First-principles data

According to DFT-PBEsol, GaBP2 [R3m, No. 160] (ε_[11-20] = +4.5%, uniaxial) has a transverse speed of sound in a polycrystal of 4.483 km/s and an elastic Debye temperature of 584.1 K.
At the DFT-PBEsol level, MgZnO2 [I41/amd] shows a volume of 9.5 Å³ per atom.
According to DFT-PBEsol, TaNb2CN2 [P-6m2] has a Poisson's ratio (Hill average) of 0.238, a longitudinal speed of sound in a polycrystal of 7.605 km/s, a transverse speed of sound in a polycrystal of 4.457 km/s and an elastic Debye temperature of 664.9 K.
At the PBE+SOC level, ordered W0.5Mo0.5Ge0.5Si0.5 [P3m1, No. 156] shows a formation energy of -0.05 eV per atom.
At the DFT-r2SCAN level, NbAlC2 [P3m1] shows a density of states within about 0.2 eV of the Fermi level of 0.112 states/eV per atom, a shear modulus (Hill average) of 59.11 GPa, a Young's modulus (Hill average) of 155.8 GPa, an elastic constant C11 of 309.6 GPa, an elastic constant C12 of 190.0 GPa and an elastic constant C13 of 136.0 GPa.
At the AM05 level, 3R-InAgO2 (remark: doubtful: the gap is so narrow that the bands may be inverted) shows a hole mass (harmonic mean over directions) of 1.496 m_e.
According to DFT-PBE, MgGeN2 [R-3m, No. 166] (ε_[0001] = +0.8%, uniaxial) has a calculated band gap of 2.14 eV. Experiment gives MgGeN2 (Pna21) a band gap of 4.28 eV (film, optical transmittance).
According to DFT-PBEsol, 4H-Ag [P63/mmc, No. 194] (P63/mmc symmetry prior to optimization) has a density of 10.73 g/cm³, a mean distance to the nearest neighbour of 2.864 Å, a lattice constant a of 2.873 Å, a lattice constant c of 9.339 Å and a shortest distance from Ag to another atom of 2.864 Å. In the lab, it shows a = 2.886, c = 10 Å (diffraction). In the lab, Ag (Fm-3m) shows a density of 10.49 g/cm³ (at STP).